{"compound": "face-centered tetragonal In", "experimental value": "refractive index = 1.39 (at 700 nm)", "method": "r2SCAN", "reflectance R at λ = 589 nm [%]": 88.67, "real part of the complex refractive index at 589 nm": 1.177, "optical constant k at λ = 589 nm": 6.066, "real part of the complex refractive index at 193 nm": 0.119, "optical constant k at λ = 193 nm": 1.829}
{"compound": "nickel platinum silicide (NiPt3Si8)", "space_group": "Pm-3m, cubic", "system": "(110) plane strained biaxially by +2.4%", "method": "SCAN+rVV10", "reflectance R at λ = 589 nm [%]": 40.96, "real part of the complex refractive index at 193 nm": 2.141, "optical constant k at λ = 193 nm": 2.128}
{"compound": "CuAlSe2", "space_group": "R3m", "experimental value": "CuAlSe2 (chalcopyrite, I-42d): refractive index = 2.6", "method": "r2SCAN", "reflectance R at λ = 589 nm [%]": 25.45, "real part of the complex refractive index at 589 nm": 2.958, "optical constant k at λ = 589 nm": 0.453, "real part of the complex refractive index at 193 nm": 2.337, "optical constant k at λ = 193 nm": 2.018}
{"compound": "Al2MgO4 spinel", "space_group": "Fd-3m, cubic", "system": "ε = +1.5% along [111], all other strain components zero", "experimental value": "unstrained Al2MgO4 (Fd-3m): refractive index = 1.718 (powder, at 589 nm, grain immersion)", "method": "DSH", "reflectance R at λ = 589 nm [%]": 5.120, "real part of the complex refractive index at 589 nm": 1.585, "optical constant k at λ = 589 nm": 0.000, "real part of the complex refractive index at 193 nm": 1.679, "optical constant k at λ = 193 nm": 0.000}
{"compound": "TiAl2", "space_group": "Cmmm", "system": "+6.75% shear strain between [001] and [010]", "method": "revTPSS", "reflectance R at λ = 589 nm [%]": 56.29, "real part of the complex refractive index at 589 nm": 3.149, "optical constant k at λ = 589 nm": 3.406, "real part of the complex refractive index at 193 nm": 1.244, "optical constant k at λ = 193 nm": 3.108}
{"compound": "In6P3NSb2", "space_group": "P3m1", "method": "PBEsol", "reflectance R at λ = 589 nm [%]": 36.78, "real part of the complex refractive index at 589 nm": 3.715, "optical constant k at λ = 589 nm": 1.128, "real part of the complex refractive index at 193 nm": 1.035, "optical constant k at λ = 193 nm": 2.196}
{"compound": "Ag5Al2 intermetallic", "space_group": "I4/mmm, tetragonal", "system": "P = 2.5 GPa", "method": "OFR2", "reflectance R at λ = 589 nm [%]": 66.23, "real part of the complex refractive index at 589 nm": 1.783, "optical constant k at λ = 589 nm": 3.657, "real part of the complex refractive index at 193 nm": 1.075, "optical constant k at λ = 193 nm": 1.323}
{"compound": "CoSbTe", "space_group": "Pmn2_1, orthorhombic", "system": "using the IrSbTe cell parameters", "method": "PBEsol", "reflectance R at λ = 589 nm [%]": 58.10, "real part of the complex refractive index at 589 nm": 4.326, "optical constant k at λ = 589 nm": 3.596, "real part of the complex refractive index at 193 nm": 1.240, "optical constant k at λ = 193 nm": 1.980}
{"compound": "BaFeLaNbO6", "space_group": "I-4, tetragonal", "method": "r2SCAN", "reflectance R at λ = 589 nm [%]": 11.98, "real part of the complex refractive index at 589 nm": 2.044, "optical constant k at λ = 589 nm": 0.151, "real part of the complex refractive index at 193 nm": 2.006, "optical constant k at λ = 193 nm": 1.023}
{"compound": "TaCoPtAl", "space_group": "F-43m", "method": "PBEsol", "reflectance R at λ = 589 nm [%]": 45.45, "real part of the complex refractive index at 589 nm": 2.980, "optical constant k at λ = 589 nm": 2.451, "real part of the complex refractive index at 193 nm": 1.964, "optical constant k at λ = 193 nm": 2.200}
{"compound": "Pb3Be3S2Se4", "space_group": "Cm", "system": "-0.75% uniaxial strain along [010]", "method": "HSE06", "remark": "doubtful: the k-mesh, or the interpolation on it, may be too coarse", "reflectance R at λ = 589 nm [%]": 27.26, "real part of the complex refractive index at 589 nm": 3.184, "optical constant k at λ = 589 nm": 0.053}
{"compound": "TaRhAu", "space_group": "I4mm", "system": "-3.6% biaxial strain in the (001) plane", "method": "LDA", "reflectance R at λ = 589 nm [%]": 46.87, "real part of the complex refractive index at 589 nm": 4.758, "optical constant k at λ = 589 nm": 1.633, "real part of the complex refractive index at 193 nm": 1.740, "optical constant k at λ = 193 nm": 2.475}
{"compound": "manganese niobium sulfide (MnNbS4)", "space_group": "P2/m, monoclinic", "method": "r2SCAN+D3(BJ)", "reflectance R at λ = 589 nm [%]": 39.76, "real part of the complex refractive index at 589 nm": 3.193, "optical constant k at λ = 589 nm": 1.902, "real part of the complex refractive index at 193 nm": 1.602, "optical constant k at λ = 193 nm": 1.827}
{"compound": "RuCo8 intermetallic", "space_group": "I4/mmm, tetragonal", "method": "PBEsol", "reflectance R at λ = 589 nm [%]": 68.10, "real part of the complex refractive index at 589 nm": 3.036, "real part of the complex refractive index at 193 nm": 1.108}
{"compound": "Ni4Cu2InGa intermetallic", "space_group": "I4/mmm, tetragonal", "method": "PBEsol", "reflectance R at λ = 589 nm [%]": 57.12, "real part of the complex refractive index at 589 nm": 2.191, "optical constant k at λ = 589 nm": 3.203, "real part of the complex refractive index at 193 nm": 1.391, "optical constant k at λ = 193 nm": 1.966}
{"compound": "titanium platinum boride (Ti2Pt6B)", "space_group": "Fm-3m, cubic", "system": "using the Ti2Co6B cell parameters", "method": "r2SCAN", "reflectance R at λ = 589 nm [%]": 48.24, "real part of the complex refractive index at 589 nm": 3.866, "optical constant k at λ = 589 nm": 2.490, "real part of the complex refractive index at 193 nm": 1.516, "optical constant k at λ = 193 nm": 2.603}